First-principles data

According to PBEsol, tetragonal Fe₅Co₃Pd₂ (space group P4/mmm, #123) has an a-axis lattice constant of 2.733 Å, a c-axis lattice parameter of 15.97 Å, a volumetric mass density of 9.310 g/cm^3, a mean nearest-neighbor separation of 2.484 Å and a shortest interatomic distance of 2.398 Å.
According to PBEsol, cubic neptunium mononitride (space group Fm-3m, #225) has an a-axis lattice constant of 4.796 Å, a volumetric mass density of 15.12 g/cm^3, a mean nearest-neighbor separation of 2.398 Å and a shortest interatomic distance of 2.398 Å. In experiments on it, a = 4.897 Å (NaCl type) and the density is 14.19 g/cm³ (cubic).
At the r2SCAN level, Ru substituting for Co in Mn2CoGe (space group F-43m) (1 in 8) (remark: doubtful: the run may have ended in a false, metastable or unconverged electronic or spin state) shows an a-axis lattice constant of 5.921 Å and a mean dopant–neighbour distance over the 8 closest atoms of 2.678 Å.
At the r2SCAN level, Au incorporated on the Cu sublattice in cubic LaCu₄Ga (space group F-43m, #216) (1/16 substitution) shows an a-axis lattice constant of 7.286 Å, a mean dopant–neighbour distance over the 6 closest atoms of 2.670 Å and a lattice volume change on a per-atom basis of 2.189 %.
According to r2SCAN, In incorporated on the Al sublattice in trigonal Rb₂LiAlF₆ (space group P-3m1, #164) (1/6 substitution) has an a-axis lattice constant of 5.885 Å, a c-axis lattice parameter of 4.962 Å, a mean dopant–neighbour distance over the 6 closest atoms of 2.067 Å and a lattice volume change on a per-atom basis of 2.101 %.
According to r2SCAN, monoclinic HfZr₄TiN₆ (space group Pm, #6) has an a-axis lattice constant of 5.546 Å, a b of 3.200 Å and a c-axis lattice parameter of 7.834 Å.
According to r2SCAN, B20 nickel monosilicide (space group P2₁3, #198) has an a-axis lattice constant of 4.465 Å.
At the r2SCAN+D3(BJ) level, Ge incorporated on the S sublattice in 1T-hafnium disulphide (space group P-3m1, #164) (dopant: Ge, 5.56%) shows an a-axis lattice constant of 3.626 Å and a mean dopant–neighbour distance over the 3 closest atoms of 2.807 Å.
According to PBEsol, a slab cut parallel to the (11-20) plane of NiSnBi (slab thickness of about 8 Å, surface indexed in the ordered cell) has an a-axis lattice constant of 7.350 Å, a b of 8.962 Å, a mean nearest-neighbor separation of 2.566 Å and a geometric thickness (center to center of the outermost atoms) of 6.551 Å.
According to r2SCAN, Ag incorporated on the Sn sublattice in ilmenite-type cadmium metastannate (dopant: Ag, 25%) has an a-axis lattice constant of 5.460 Å, a c-axis lattice parameter of 15.01 Å, a mean dopant–neighbour distance over the 6 closest atoms of 2.110 Å and a lattice volume change on a per-atom basis of -0.142 %.
According to PBEsol, monoclinic SiGe (space group P2₁, #4) has an a-axis lattice constant of 5.781 Å, a b of 5.777 Å, a c-axis lattice parameter of 6.824 Å, a volumetric mass density of 4.403 g/cm^3, a mean nearest-neighbor separation of 2.405 Å and an interaxial angle β in the conventional cell of 90.45 deg.
According to r2SCAN, orthorhombic TaPd₂ (space group Immm, #71) (remark: doubtful: the k-mesh, or the interpolation on it, may be too coarse) has an a-axis lattice constant of 2.874 Å and a b of 3.843 Å. In experiments on it, a = 2.896, b = 3.79, c = 8.397 Å (diffraction, on the paper's own axes).
At the HSE06 level, Hg incorporated on the Tl sublattice in rhombohedral RbTlI₂ (space group R3m, #160) (1/7 substitution) shows an a-axis lattice constant of 5.026 Å, a c-axis lattice parameter of 26.18 Å, a mean dopant–neighbour distance over the 6 closest atoms of 3.444 Å and a lattice volume change on a per-atom basis of -1.262 %.
At the r2SCAN level, cubic VWMoMn (space group F-43m, #216) shows an a-axis lattice constant of 6.040 Å.
At the r2SCAN level, InGaZnO4 (space group R3m) shows an a-axis lattice constant of 3.319 Å and a c-axis lattice parameter of 25.81 Å.
According to r2SCAN, Cu incorporated on the Zn sublattice in orthorhombic zinc germanium dinitride (space group Pna2₁, #33) (1/8 substitution) has an a-axis lattice constant of 5.417 Å, a b of 6.447 Å, a c-axis lattice parameter of 5.190 Å, a mean dopant–neighbour distance over the 4 closest atoms of 2.034 Å and a lattice volume change on a per-atom basis of -0.158 %.
According to HSE06, Sn incorporated on the Mg sublattice in rhombohedral magnesium carbodiimide (space group R-3m, #166) (1/8 substitution) has an a-axis lattice constant of 3.357 Å, a c-axis lattice parameter of 14.21 Å, a mean dopant–neighbour distance over the 6 closest atoms of 2.443 Å and a lattice volume change on a per-atom basis of 5.882 %.
According to r2SCAN, TiPdNiAl (space group F-43m) has an a-axis lattice constant of 6.045 Å.
At the r2SCAN level, I incorporated on the Se sublattice (site 1 of 3) in monoclinic MgZr₄Se₈ (space group C2/m, #12) (1/16 substitution) shows an a-axis lattice constant of 13.13 Å, a b of 7.567 Å, a c-axis lattice parameter of 9.355 Å, a mean dopant–neighbour distance over the 4 closest atoms of 3.062 Å and a lattice volume change on a per-atom basis of 1.739 %.
According to r2SCAN, orthorhombic HfPdAu₂ (space group Pmmn, #59) has an a-axis lattice constant of 4.798 Å, a b of 5.729 Å and a c-axis lattice parameter of 5.016 Å.
At the HSE06 level, Ag2CdSiS3Se (space group Cm) shows an a-axis lattice constant of 8.012 Å, a b of 7.903 Å, a c-axis lattice parameter of 7.094 Å, a volumetric mass density of 4.736 g/cm^3, a mean nearest-neighbor separation of 2.315 Å and an interaxial angle β in the conventional cell of 123.9 deg.
According to r2SCAN+D3(BJ), hexagonal niobium(IV) selenide (space group P6₃/mmc, #194) has an a-axis lattice constant of 3.471 Å and a c-axis lattice parameter of 25.02 Å. In the lab, NbSe2 (P63/mmc) shows a = 3.44, c = 25.24 Å (4H, phase reported at Nb excess x 0.05-0.17).
According to r2SCAN, Br incorporated on the Se sublattice in stannite copper cadmium germanium selenide (space group I-42m, #121) (1/16 substitution) has an a-axis lattice constant of 5.783 Å, a c-axis lattice parameter of 11.24 Å, a mean dopant–neighbour distance over the 4 closest atoms of 2.704 Å and a lattice volume change on a per-atom basis of 1.704 %.
According to r2SCAN, Zn incorporated on the Cu sublattice in orthorhombic TlCuHfSe₃ (space group Cmcm, #63) (1/6 substitution) has an a-axis lattice constant of 3.842 Å, a b of 14.76 Å, a c-axis lattice parameter of 10.19 Å, a mean dopant–neighbour distance over the 4 closest atoms of 2.424 Å and a lattice volume change on a per-atom basis of 0.733 %.
According to PBEsol, orthorhombic SrMgH₄ (space group Cmc2₁, #36) has an a-axis lattice constant of 3.936 Å, a b of 13.27 Å and a c-axis lattice parameter of 5.534 Å. As measured, it has a = 3.966, b = 13.685, c = 5.575 Å (295 K, neutron powder diffraction, on the paper's own axes).
At the r2SCAN level, Ga incorporated on the Al sublattice in triclinic Cs₂Al₂P₂O₉ (space group P-1, #2) (1/4 substitution) shows an a-axis lattice constant of 4.926 Å, a b of 7.166 Å, a c-axis lattice parameter of 8.078 Å, a mean dopant–neighbour distance over the 4 closest atoms of 1.826 Å and a lattice volume change on a per-atom basis of 0.309 %.
According to PBEsol, Na incorporated on the Sr sublattice in rhombohedral Sr₂PtNiO₆ (space group R-3, #148) (1/6 substitution) has an a-axis lattice constant of 5.512 Å, a c-axis lattice parameter of 12.98 Å, a mean dopant–neighbour distance over the 9 closest atoms of 2.628 Å and a lattice volume change on a per-atom basis of -1.527 %.
According to r2SCAN+D3(BJ), In4Se3S (space group R3m) has an a-axis lattice constant of 3.985 Å and a c-axis lattice parameter of 50.13 Å.
At the HSE06 level, In incorporated on the Mg sublattice in orthorhombic MgVO₃ (space group Cmcm, #63) (1/6 substitution) shows an a-axis lattice constant of 5.291 Å, a b of 10.28 Å, a c-axis lattice parameter of 5.242 Å, a mean dopant–neighbour distance over the 5 closest atoms of 2.201 Å and a lattice volume change on a per-atom basis of 3.143 %.
According to r2SCAN, orthorhombic Ag₂Cu₇Al₃ (space group Imm2, #44) has an a-axis lattice constant of 3.673 Å, a b of 11.13 Å and a c-axis lattice parameter of 7.688 Å.
At the r2SCAN level, Pt incorporated on the Cu sublattice in tetragonal Pd₅AuCu₂ (space group I4/mmm, #139) (1/8 substitution) shows an a-axis lattice constant of 5.456 Å, a c-axis lattice parameter of 7.832 Å, a mean dopant–neighbour distance over the 12 closest atoms of 2.768 Å and a lattice volume change on a per-atom basis of 0.753 %.
According to HSE06, I incorporated on the Br sublattice (site 1 of 3) in orthorhombic Nb₂Tl₅S₄Br₉ (space group Immm, #71) (dopant: I, 11.1%) has an a-axis lattice constant of 7.431 Å, a b of 10.33 Å, a c-axis lattice parameter of 16.46 Å, a mean dopant–neighbour distance over the 6 closest atoms of 3.680 Å and a lattice volume change on a per-atom basis of 2.183 %.